Simulation summary

Sn2ZrTe6 (R-3) was studied in SCAN+rVV10, where its DOS within ~0.2 eV of E_F equals 0.716 states/eV per atom.
Within PET-MAD-S 1.6 (machine-learned potential), AuPd2In (P4/mmm) (remark: without LO-TO splitting) is found to have a highest optical phonon frequency at Γ of 174 1/cm.
Pt3Ru2 (R-3m) was studied in DFT (LDA), where its DOS within ~0.2 eV of E_F equals 1.045 states/eV per atom.
Fe2CuAl3 (P4/mmm) (+1.5% uniaxial strain along [110]) was studied in DFT (LDA), where its magnetization M equals 0.0 μB/atom.
Te2Se (R3m) was studied in GW (G0W0 from HSE06), where its calculated minimum vertical band gap equals 1.000 eV.
WCsBr6 (R-3m) (+3% (0001) biaxial strain) was studied in DFT-PBEsol, where its cell volume per atom equals 35 A^3/atom.
NiRu3Cu8 (P-3m1) was studied in BEEF-vdW, where its DOS within ~0.4 eV of E_F equals 0.798 states/eV per atom.
Within DFT (r2SCAN), Hg7S5Se2 (R3m) (remark: without LO-TO splitting) is found to have a highest optical phonon frequency at Γ of 278 1/cm.
Within PET-OMAD-S (machine-learned potential), Al2GaInO6 (R-3) (uniaxial [0001] strain of -1%) is found to have a cell volume per atom of 11 A^3/atom.
fluorite-type SrCl2 (Fm-3m) (-4.5% (001) biaxial strain) was studied in DFT (LDA), where its cell volume per atom equals 25 A^3/atom. Experimentally, unstrained SrCl2 (Fm-3m) has a volume of 28.23 Å³/atom (diffraction).
Within hybrid DFT (HSE06), PdTiZr (P4/nmm) is found to have a second-order elastic constant C33 of 170.2 GPa, a second-order elastic constant C44 of 69.76 GPa, a Hill-averaged Poisson ratio of 0.323, a polycrystalline longitudinal sound velocity of 5.330 km/s, a transverse elastic wave velocity in the polycrystal of 2.724 km/s and a θ_D from elastic constants of 347.3 K.
Within PET-OMat-S (machine-learned potential), Y6Co4NiPd (I4/mmm) (+1.2% uniaxial strain along [100]) is found to have a cell volume per atom of 19 A^3/atom.
Within DFT-PBEsol, SrPdMnSi2 (F222) is found to have a lattice constant a of 5.869 Å, a b of 5.883 Å, a unit-cell parameter c of 10.22 Å, a mass per unit volume of 5.746 g/cm3, a mean distance to the closest neighbouring atom of 2.586 Å and an average distance from Si to its 5 nearest neighbors of 2.461 Å.
Within hybrid DFT (HSE06), AgBa2SbO6 (I4/m) is found to have a conduction-band effective mass of 4.06 m0.
LaCuNiGe2 (I-4m2) was studied in DFT (r2SCAN), where its intrinsic resistivity at 300 K equals 17 μΩ·cm.
Within DFT-PBEsol, InBi2Te2Se2Cl (Cm) (remark: doubtful) is found to have an average high-frequency dielectric constant of 17.13 and a zero-frequency electronic refractive index (directional average) of 4.139.
Within r2SCAN+SOC, WTe3Se8 (R-3m) (remark: doubtful: it includes the strain energy of another functional's geometry) is found to have a formation energy from the elements of 0.0 eV per atom.
solid hydrogen peroxide (HO) (P41212) (+0.8% biaxial strain in the (110) plane) was studied in DFT (LDA), where its lowest q = 0 optical phonon frequency ν_opt (minus sign if imaginary) equals 128.9 1/cm.
Within DFT-PBEsol, Cu8SF6 (R-3) is found to have a cell volume per atom of 12 A^3/atom.
Within rev-vdW-DF2+U, InCu4Dy (F-43m) is found to have a DOS within ~0.2 eV of E_F of 1.409 states/eV per atom and a spin polarization ratio near the Fermi energy of -91.53 %.
MgCaSrAsSb (Cmc2_1) was studied in DFT (LDA) (remark: doubtful: it includes the strain energy of another functional's geometry), where its formation energy from the elements equals -1.0 eV per atom.
Within DFT (r2SCAN), SnMg2O4 (Pbam) is found to have a ΔE relative to Fd-3m of 8.18 meV atom⁻¹.
Within GFN1-xTB (tight binding), ordered InP0.5As0.5 (R3m) is found to have a lowest q = 0 optical phonon frequency ν_opt (minus sign if imaginary) of 17.16 1/cm.
Within DFT (r2SCAN), LiNbO3-type MgSiO3 (external pressure of 6 GPa) is found to have a lowest q = 0 optical phonon frequency ν_opt (minus sign if imaginary) of 292.8 1/cm, an orientation-averaged phonon thermal conductivity at room temperature of 25.93 W/m-K, a basal-plane (⊥ c) lattice thermal conductivity at room temperature of 26.25 W/m-K, a κ_L along the c axis at room temperature of 25.29 W/m-K and an average lattice thermal conductivity of the isotopically pure crystal at room temperature of 26.41 W/m-K. Experimentally, MgSiO3 (enstatite, Pbca) at ambient pressure has a thermal conductivity of 4.34 W/(m K) (293 K) and a thermal conductivity of 4.47 W/(m K) (293 K).